First-principles data

Q: What does rVV10 give for SnSiTe (space group P4/nmm) (biaxially strained by +1.6% in the (001) plane)?
A: The DOS near EF (about ±0.2 eV) is 0.491 states/eV per atom and the average in-plane normal stress (+ tensile, − compressive) is 1.403 GPa.

Task: estimate the DFT-PBE result for cubic BTO (biaxially strained by +1.2% in the (001) plane).
Answer: atomic volume 13.3 Å3/atom
In experiments on unstrained BaTiO3 (Pm-3m), the volume is 12.86 Å³/atom (diffraction).

Task: estimate the DFT (LDA) result for lithium peroxide (LiO) (space group P42/mmc) (in the unit cell of AgO).
Answer: DOS near EF (about ±0.2 eV) 1.213 states/eV per atom and average vF 2.413 10⁵ m/s

Q: What does DFT-PBE give for WSi3O8 (space group C2)?
A: The theoretical smallest valence-to-conduction band gap at the same k-point is 1.403 eV.

Q: What does DFT-PBE give for ZrSi2Ge3 (space group I-4m2)?
A: The DOS near EF (about ±0.2 eV) is 0.420 states/eV per atom.

Task: estimate the rigid-ion Morse (force field) result for copper(I) oxide (Cu2O) (space group Pn-3m) (remark: without LO-TO splitting).
Answer: highest Γ-point phonon frequency 706 1/cm
Measurements on Cu2O (Pn-3m) find a highest zone-centre phonon of 79 meV (Γ4- (Γ15-) mode).

Q: What does GW (G0W0@PBE) give for A-type Y2O3 (space group P-3m1)?
A: The theoretical energy band gap is 5.89 eV.
As measured, Y2O3 (cubic, Ia-3) has a band gap of 5.6 eV.

Task: estimate the DFT (r2SCAN) result for cubic lanthanum titanium trioxide (biaxially strained by +2.4% in the (001) plane).
Answer: DOS near EF (about ±0.2 eV) 0.421 states/eV per atom and average in-plane normal stress (+ tensile, − compressive) 7.732 GPa

Task: estimate the HSE06@PBE result for CdPbSeTe (space group R3m).
Answer: theoretical energy band gap 1.23 eV

Q: What does PET-MAD-S 1.6 (machine-learned potential) give for Ba2PbSn3O9 (space group P4/mmm) (5 GPa)?
A: The atomic volume is 13.5 Å3/atom.

Q: What does DFT (LDA) give for ordered Cd0.5Zn0.5Te (space group R3m)?
A: The modulus of rigidity (Hill average) is 19.20 GPa, the VRH-averaged elastic modulus E is 51.02 GPa, the C11 is 77.96 GPa, the C12 is 35.36 GPa and the C13 is 32.99 GPa.

Task: estimate the PET-OMat-S (machine-learned potential) result for Co2Ag2Al3 (space group Cm) (-1% uniaxial strain along [001]).
Answer: atomic volume 14.7 Å3/atom